Computed values

DFT-PBEsol gives the (0001) surface of alpha-quartz silica (#154) (7.3 Å film) a valence band maximum below the vacuum level of 8.5 eV. Experiment gives SiO2 (amorphous) an ionisation energy of 9.4 eV.
AM05 gives the (110) surface of rock-salt scandium nitride (6.3 Å film) a valence band maximum below the vacuum level of 3.0 eV.
PBE+D3(BJ) predicts that a sheet of As4S3Se3 (Cm) (1 layer) has a valence band maximum below the vacuum level of 5.3 eV.
DFT-PBE predicts that Zn substituting for Hg (site 2 of 2) in a sheet of Hg6Si2O7 (16.7% Zn) has a valence band maximum below the vacuum level of 5.6 eV.
DFT (LDA) predicts that an isolated sheet of α-tin monoselenide (4 layers) has a valence band maximum below the vacuum level of 4.6 eV. Experiment gives SnSe (orthorhombic (GeS-type, Pnma)) an ionisation energy of 4.92 eV ((100) face, XPS secondary cut-off).
vdW-DF-cx predicts that the (110) surface of Ge₂N₂O (#36) (9.8 Å film) has a valence band maximum below the vacuum level of 6.5 eV.
DFT (r2SCAN) gives the (112̄0) surface of ordered Mg₀.₂Zn₀.₈S₀.₈Se₀.₂ (#160) (7.7 Å film) a valence band maximum below the vacuum level of 6.2 eV.
optB88-vdW gives an isolated sheet of β-vanadium(V) oxide (2 layers) a valence band maximum below the vacuum level of 8.9 eV.
DFT-PBE gives the (112̄0) surface of La₃LuO₆ (#156) (3.9 Å film) a valence band maximum below the vacuum level of 4.2 eV.
PBE+D3 predicts that the (101̄0) surface of ordered ZnS₀.₅Se₀.₅ (#186) (6.8 Å film) has a valence band maximum below the vacuum level of 5.7 eV.
HSEsol gives the (112̄0) surface of C₂IY₃ (#164) (7.5 Å film) a valence band maximum below the vacuum level of 3.2 eV.
DFT (LDA) gives the (112̄0) surface of ordered Sc₀.₅Al₀.₅N (#187) (7.0 Å film) a valence band maximum below the vacuum level of 3.7 eV.
PBE+D3(BJ) predicts that the (110) surface of cubic aluminum antimonide (17.4 Å film) has a valence band maximum below the vacuum level of 4.7 eV. In experiments on it, the ionisation energy is 5.22 eV (single crystal, (110) face, 2e+17 carriers per cm³, 300 K, p-type, photoemission threshold).
DFT (LDA) gives an isolated sheet of GeSb₂Se₂Te₂ (#160) (1 layer) (remark: doubtful) a valence band maximum below the vacuum level of 4.6 eV.
DFT-PBE predicts that the (112̄0) surface of ordered Ga₀.₅Al₀.₅As₀.₅Sb₀.₅ (#156) (8.3 Å film) has a valence band maximum below the vacuum level of 5.0 eV.
PBE+D3(BJ) gives the (112̄0) surface of rhombohedral aluminum carbide (5.0 Å film) a valence band maximum below the vacuum level of 4.6 eV.